| Crystal | Space group | Case | Functional | Atomic volume [A^3/atom] | experimental value |
|---|---|---|---|---|---|
| Mn3Co6Ge2P | Immm, orthorhombic | - | r2SCAN | 11.3 | - |
| BaTi2O4 | P21/m, monoclinic | - | r2SCAN+U | 14.5 | - |
| Hg3AsSe4I | P63mc, hexagonal | - | r2SCAN+rVV10 | 28.9 | - |
| Nb4V3Mn11 | P-3m1 | - | r2SCAN | 13.9 | - |
| Ca3IrO5 | P-1 | - | r2SCAN+rVV10 | 12.9 | - |
| C4P2F12 | P-1, triclinic | - | r2SCAN+rVV10 | 12.9 | - |
| InAlO3 | C2/m | - | r2SCAN | 11.8 | - |
| MgBeO2 | R-3m, rhombohedral | - | r2SCAN | 10.6 | - |
| CaTiRhAgBi3 | Pmm2, orthorhombic | - | r2SCAN | 24.3 | - |
| Al2GeO5 | Pmmn, orthorhombic | - | HSE06 | 9.7 | - |
| Ba3Cu2Ga | P21/m, monoclinic | - | r2SCAN | 35.5 | - |
| BeSb2 | I41/amd, tetragonal | - | r2SCAN+rVV10 | 25.8 | - |
| Zr4Sb2O13 | Cc, monoclinic | no spin | r2SCAN | 11.8 | - |
| Ge2MoN4 | R3m | - | r2SCAN | 11.6 | - |
| calcite-type SrCO3 | - | - | r2SCAN+U | 14.4 | SrCO3 (Pnma): volume = 12.76 Å³/atom (diffraction) |
| Ti5Co2AgC5 | Pmma, orthorhombic | - | PBEsol | 10.7 | - |
| Fe2PdSn | F-43m, cubic | - | r2SCAN | 14.9 | - |
| AgF3 | P6122 | - | r2SCAN | 14.1 | - |
| Zr3C | P-3m1, trigonal | - | r2SCAN | 19.0 | - |
| pseudocubic Si3P4 | P-43m, cubic | - | r2SCAN+rVV10 | 18.6 | - |
| Zr4TaW2Tc3C5 | P4/mmm, tetragonal | - | r2SCAN | 13.4 | - |
| ZnMnCrTe3 | I4mm, tetragonal | - | r2SCAN+rVV10 | 23.5 | - |
| Rb6Sr6Lu6Ag2SnTe7O42 | R-3, rhombohedral | - | r2SCAN | 13.7 | - |
| Pt2O3 | Cmc21, orthorhombic | - | r2SCAN | 11.3 | - |
| ZnBe2Si3N6 | Pm, monoclinic | - | r2SCAN | 9.0 | - |
| MnHfN2 | P2/c | - | r2SCAN | 11.5 | - |
| Ga2GeO5 | P2/m, monoclinic | - | r2SCAN | 10.5 | - |
| FrRbKAs | F-43m, cubic | - | r2SCAN | 38.7 | - |
| FePd2Au | P4/mmm, tetragonal | - | r2SCAN | 15.1 | - |
| BiGa3O6 | P212121, orthorhombic | no spin | r2SCAN+U+rVV10 | 11.0 | - |
| Ge2TeS6 | P1, triclinic | - | r2SCAN+rVV10 | 28.2 | - |
| Sr2ZrSe4 | P21/m, monoclinic | - | r2SCAN | 28.6 | - |